Computed values

YMnNi (Pnma); DFT (PBE); magnetic moment per atom: 1.23 μ_B/atom
AlGa2N4Y (Pm); HSE06@PBE; calculated energy band gap: 2.53 eV
Ag3Cu3Sn2 (Pmm2), -1.5% biaxial strain in the (100) plane; DFT (LDA); DOS within ~0.2 eV of E_F: 0.239 states/eV per atom; average in-plane stress (σ_xx + σ_yy)/2 (tensile > 0): -2.447 GPa
Al2GaN4Sc (P3m1), -1.5% biaxial (0001) strain at constant perpendicular cell length; PET-OMat-S (machine-learned potential); strain energy per atom: 6.921 meV per atom; average in-plane stress (σ_xx + σ_yy)/2 (tensile > 0): -6.428 GPa
Ca5Ni2Sb (I4/mcm); DFT (PBE); calculated band gap on the k-point mesh, which may exceed the true gap (0 if below 0.1 eV): 0.00 eV
enargite AsCu3S4, +1% (001) biaxial strain; DFT (PBE); calculated energy band gap: 0.00 eV [lab value: unstrained AsCu3S4 (Pmn21): band gap 1.24 eV]
AuOSY (P3m1); SevenNet-l3i5 (machine-learned potential); lowest zone-centre optic mode frequency (negative when imaginary): -113.6 1/cm
GePb4Se3Te2 (Cm); DFT (r2SCAN); electron effective mass m*: 0.24 m_e
N6Sc5Y (C2/m), +1% [100] uniaxial strain; DFT (PBEsol); first-shell Y bond distance (max.): 2.355 Å; average transverse strain: -0.196 %
CGe2O6 (C222); HSE06@PBE; calculated energy band gap: 5.48 eV
BeNaSb (P6_3/mmc), -2.4% (0001) biaxial strain; DFT (r2SCAN); mean atomic volume: 22.2 Å³/atom [lab value: unstrained BeNaSb (P63/mmc): volume 23.10 Å³/atom (diffraction)]
AlTaO4 (aluminum tantalate) (I-4m2); DFT (r2SCAN); calculated smallest valence-to-conduction band gap at the same k-point: 2.947 eV
Fe2O6PbZr (R3), +1% [0001] uniaxial strain; DFT (PBE); magnetic moment per atom: 0.00 μ_B/atom
CN3V4 (Pm-3m), -3.6% [001] uniaxial strain; DFT (r2SCAN); density ρ: 6.277 g/cc; mean NN distance: 1.984 Å; distance from vanadium to the closest atom in its first coordination shell: 1.984 Å; first-shell V bond distance (max.): 2.073 Å; average transverse strain: 0.751 %
eta-AuSn4 (Ccce), +0.5% (001) biaxial strain; MACE-MPA-0 (machine-learned potential); strain energy per atom: 0.282 meV per atom; average in-plane stress (σ_xx + σ_yy)/2 (tensile > 0): 0.341 GPa
Mg3Mn4O7 (Immm), -3.6% (100) biaxial strain; rigid-ion Morse (force field); mean atomic volume: 9.9 Å³/atom
HfC (hafnium carbide) (P6_3mc), -1% (0001) biaxial strain; DFT (PBE); (0001) out-of-plane strain: 1.850 %
CrMoO6 (P4mm); DFT (PBE) (remark: doubtful: it relaxed to a cell whose proportions differ from the given one's by over 8%); formation energy: -1.62 eV/atom
BC2Ga2 (I4/mmm); DFT (PBEsol); DOS within ~0.2 eV of E_F: 0.150 states/eV per atom
AlPSb2Te5 (P3m1); rev-vdW-DF2; DOS within ~0.4 eV of E_F: 0.373 states/eV per atom
CsCl-type nickel monoaluminide; DFT (PBEsol); lattice parameter a: 2.863 Å; density ρ: 6.064 g/cc; mean NN distance: 2.479 Å; distance from aluminum to the closest atom in its first coordination shell: 2.479 Å; first-shell Al bond distance (max.): 2.479 Å [lab value: a = 2.88 Å (B2, kappa-iii precipitate in cast nickel-aluminium bronze), density 5.9 g/cm³ (298 K)]
Mg5O7Zn2 (C2/m); DFT (PBEsol); formation energy: -2.37 eV/atom
BaHfO6SrZr (F-43m); DFT (PBEsol); lattice parameter a: 8.293 Å; density ρ: 6.879 g/cc; mean NN distance: 2.241 Å
InGaSe2 (P-3m1); optB88-vdW; formation energy: -0.53 eV/atom